Calculated properties

BV2 (space group I4/mcm) was studied in r²SCAN, where its formation energy equals -0.61 eV per atom.
Within r²SCAN+U, F5MgV (space group C2/c) is found to have a largest altermagnetic splitting of 0.02 eV, a mean altermagnetic splitting of 0.006 eV and a lead of the best altermagnetic order over the best other of 0.0 meV per magnetic atom.
The (110) surface of Na4SiO4 (space group P-1) was studied in r²SCAN, where its surface energy equals 0.64 J/m².
Ga4O8V (space group C2/m) (u: 3.7, j: 0.46, bands: r2scan, kelvin: 600) was studied in r²SCAN+DMFT on the frontier bands at 600 K with U = 3.7 eV and J = 0.46 eV, paramagnetic, where its paramagnet's gap by DMFT on the frontier bands equals 2.2 eV and its paramagnet's lasting local moment along one axis by DMFT on the frontier bands equals 1 μB.
Within r²SCAN, the (0001) surface plane of hexagonal K3Sb is found to have a surface energy of 0.21 J/m².
CaO9P2V2 (space group Pnma) was studied in r²SCAN+U, where its shear modulus equals 52 GPa and its Young's modulus equals 132 GPa.
Fe8Co2Ge (space group C2/m) was studied in r²SCAN, where its volume equals 11.8 Å³ per atom.
Ag2Sc (space group I4/mmm) was studied in r²SCAN, where its magnetic moment equals 0.00 μB per atom.
CrZrN2 (space group Pnma) was studied in r²SCAN, where its density equals 6.81 g/cm³, its energy above competing phases equals 24 meV/atom, its cohesive energy equals 6.07 eV/atom and its states at Fermi level equals 0.05 per eV per atom.
Within r²SCAN+U, MnO11P4 (space group P21/c) is found to have a density of 2.65 g/cm³ and an energy above competing phases of -15 meV/atom.
Within PBEsol+DMFT at 600 K, Ba4Nb3O10 (space group I4/mmm) is found to have a magnetic ions' share of the states at the poorer edge of the gap by DMFT, taken as 0 if there is no gap or a wide band sets it of 0.00 %.
Fe2Mo Laves phase was studied in r²SCAN, where its calculated band gap equals 0.00 eV.
cubic F6K2Si was studied in HSE06, where its calculated band gap equals 9.91 eV. In experiments on it, the optical gap is 9.6 eV (powder, 7.3 K, exciton peak in synchrotron VUV luminescence excitation spectrum).
Br4Li2Mg (space group Cmmm) was studied in r²SCAN+rVV10, where its bulk modulus equals 25 GPa.
spinel Cr2O4Zn was studied in r²SCAN, where its bulk modulus equals 200 GPa. In experiments on it, the bulk modulus is 183.1 GPa (spinel).
Ga2Pd (space group Fm-3m) was studied in the RPA on a second structure type (on r²SCAN's orbitals), where its relative energy of the rutile form by the RPA equals 195 meV per atom and its absolute RPA energy difference from the rutile form equals 195 meV per atom.